formula  symmetry  case  measured  functional  calculated band gap [eV]
TaZrCrRu  #99  -  -  LAK  0.00
TaAu3  #59  -  -  AM05  0.00
Mg3PtZn2  #123  on the lattice of Mg3PtAu2  -  HISS  0.00
ordered Hg0.5Cd0.5Se0.75Te0.25  #6  -0.75% biaxial strain in the (100) plane  -  DFT-LDA  0.00
BaRh2Sn  #166  -  -  hybrid DFT (HSE06)  0.00
NbGe2 (niobium digermanide)  #139  -  NbGe2 (P6222): band gap = 0 eV (a metal, no gap)  hybrid DFT (HSE06)  0.00
InGaS3  #36  -1% uniaxial strain along [100]  unstrained InGaS3 (P61): band gap = 2.73 eV (imaging spectroscopic ellipsometry)  DFT-LDA  1.60
PdP2O6  #53  +3% uniaxial strain along [100], other dimensions held  -  r2SCANh  3.16
W8NbMo  #2  -  -  HSE12s+SOC  0.00
ordered PbHf0.5Zr0.5O3  #1  -  -  HISS  4.23
NiGa  Cmcm  on the lattice of NbGa  -  hybrid DFT (HSE06)  0.00
ZrTiAu  Imma  on the lattice of ZrTiIr  -  HISS  0.00
Rb2BaSrI6  R3  -  -  DD-RSH-CAM  6.54
Mg2LaNbO6  #146  -  -  hybrid DFT (HSE06)  5.19
Zr5Mo2  #139  -  -  PBEsol+DMFT  0.00
ScInTe2  #166  -  -  hybrid DFT (HSE06)  0.00
MgO (magnesia)  #136  -1.5% uniaxial strain along [110], other dimensions held  unstrained MgO (Fm-3m): band gap = 7.8 eV (direct)  DD-r2SCANH  7.07
ZnTiN2 (zinc titanium nitride)  #122  on the lattice of ZnHfN2  -  DD-r2SCANH  2.77
ordered Cd0.25Zn0.75O  #160  at 3 GPa  Cd0.25Zn0.75O (alloy, P63mc): band gap = 2.46 eV (film, near-band-edge luminescence)  DFT (r2SCAN)  0.53
Cs2LiAlCl6  #225  at 0.5 GPa  -  PBE0-1/3  6.84
MoO2 (molybdenum dioxide)  #136  on the lattice of VO2  -  hybrid DFT (HSE06)  0.00
ordered Si0.5Ge0.125Sn0.375  #25  -0.8% biaxial strain in the (010) plane  -  hybrid DFT (HSE06)  0.47
YScInN3  #156  -1% biaxial strain in the (0001) plane  -  DD-RSH-CAM  2.24
MgGeP2  I-42d  -2% biaxial strain in the (100) plane  unstrained MgGeP2 (sphalerite, F-43m): band gap = 2.0 eV  HISS+SOC  2.20